DFT results

Within r2SCAN+rVV10, Y3AlC3 (No. 51) is found to have an enthalpy of formation of -0.53 eV per atom.
Within r2SCAN+rVV10, antiperovskite Na3HTe is found to have a ρ of 3.17 g/cc, a decomposition energy (negative if stable) of -19 meV/atom and a cohesive energy (E_coh) of 2.45 eV per atom.
Hg3(SCN)2 (C2/m) was studied in r2SCAN+D4, where its enthalpy of formation equals 0.23 eV per atom.
Within r2SCAN, Ca5Ti2Sb6 (No. 55) is found to have a total magnetic moment per atom of 0.00 μB per atom.
OsPS (No. 14) was studied in r2SCAN, of the electrons alone, where its optical refractive index equals 3.892 and its optical birefringence equals 0.151.
Experiment gives GeSe (Pnma) a band gap of 1.08 eV (powder, optical reflectance). Within HSE06, alpha-GeSe (Pnma) is found to have a computed energy gap of 0.37 eV.
Within PBEsol, TbScNb2O8 (C2) is found to have a ρ of 6.22 g/cc.
Within r2SCAN, LaBi2O4Cl (No. 166) is found to have an atomic volume of 18.2 Å^3/atom.